Calculated properties

At the optB88-vdW level, the (001) surface of TiTaO4 [P2/c] (10.0 Å film) shows a theoretical band gap of 0.00 eV.
At the r²SCAN-L level, Ir₂LaGe₂ [#129] shows a theoretical band gap of 0.00 eV. When it is measured, the band gap is 0 eV (a metal, no gap).
At the HSE06 level, the (110) face of Al₂Co₃W [#123] (3.9 Å film) shows a theoretical band gap of 0.00 eV.
According to r²SCAN+D4, Ga₂ZnBa₈ [#12] has a theoretical band gap of 0.00 eV.